Simulation summary

r2SCAN0 gives Sr8Ca7CrO16 in P-1 (remark: the magnetic order is undecided) a max. atomic moment of 3.29 μ_B, a saturation magnetisation μ_0M_s of 0.10 T and an energy advantage of parallel spin alignment over the best alternative arrangement of 0.0 meV per magnetic atom.
r2SCANh predicts that rhombohedral MgSc7In23TcS48 in R3 (remark: the magnetic order is undecided) has a max. atomic moment of 2.05 μ_B and a saturation magnetisation μ_0M_s of 0.02 T.
r2SCAN+U gives Pb$_3$CdRu$_4$O$_{14}$ in #166 (remark: the magnetic order is undecided) a max. atomic moment of 1.15 μ_B, a saturation magnetisation μ_0M_s of 0.26 T, a magnitude of the spin polarisation P at the Fermi energy of 33 % and an energy advantage of parallel spin alignment over the best alternative arrangement of 0.0 meV per magnetic atom.
r²SCAN gives LaCuAl$_3$ in #129 (remark: the magnetic order is undecided) a max. atomic moment of 0.15 μ_B, a saturation magnetisation μ_0M_s of 0.06 T and a magnitude of the spin polarisation P at the Fermi energy of 32 %.
r²SCAN predicts that CrTiN$_2$ in #166 has a max. atomic moment of 2.23 μ_B, a saturation magnetisation μ_0M_s of 0.65 T, a magnitude of the spin polarisation P at the Fermi energy of 81 % and an energy advantage of parallel spin alignment over the best alternative arrangement of 133 meV per magnetic atom.
HSE predicts that Lu$_3$TaV$_7$SiO$_{24}$ in #1 has a max. atomic moment of 0.73 μ_B, a saturation magnetisation μ_0M_s of 0.00 T and an energy advantage of parallel spin alignment over the best alternative arrangement of -4 meV per magnetic atom.
r2SCAN+rVV10 predicts that Bi$_7$MoO$_8$(NO$_3$)$_8$ in #8 has a max. atomic moment of 0.66 μ_B, a saturation magnetisation μ_0M_s of 0.00 T and an energy advantage of parallel spin alignment over the best alternative arrangement of -1 meV per magnetic atom.
r2SCAN+U+rVV10 predicts that lithium cuprate (Li$_2$CuO$_2$) in #71 has a max. atomic moment of 0.66 μ_B, a saturation magnetisation μ_0M_s of 0.00 T and an energy advantage of parallel spin alignment over the best alternative arrangement of -3 meV per magnetic atom. Experimentally, it has an ordered moment of 0.963 μB (orthorhombic Immm, single crystal, for Cu, 2 K, single-crystal neutron diffraction) and a saturation moment per atom of 0.198 μB (single crystal, in a saturating field, 1.45 K, pulsed-field magnetization to 60 T).
r²SCAN gives La$_{23}$Ti in #193 a max. atomic moment of 2.16 μ_B, a saturation magnetisation μ_0M_s of 0.00 T, a magnitude of the spin polarisation P at the Fermi energy of 0.00 % and an energy advantage of parallel spin alignment over the best alternative arrangement of -318.1 meV per magnetic atom.
r2SCAN+U gives NiMo$_2$O$_7$ in #4 a max. atomic moment of 1.70 μ_B, a saturation magnetisation μ_0M_s of 0.00 T and an energy advantage of parallel spin alignment over the best alternative arrangement of -1 meV per magnetic atom.
r²SCAN predicts that Sr$_8$Ca$_8$Y$_7$BeRu$_8$O$_{48}$ in #1 (remark: the magnetic order is undecided) has a max. atomic moment of 1.57 μ_B, a saturation magnetisation μ_0M_s of 0.00 T and an energy advantage of parallel spin alignment over the best alternative arrangement of -23 meV per magnetic atom.
r²SCAN gives Co$_2$Ni$_2$Pt$_5$ in #139 a max. atomic moment of 2.23 μ_B, a saturation magnetisation μ_0M_s of 0.75 T, a magnitude of the spin polarisation P at the Fermi energy of 62 % and an energy advantage of parallel spin alignment over the best alternative arrangement of 7 meV per magnetic atom.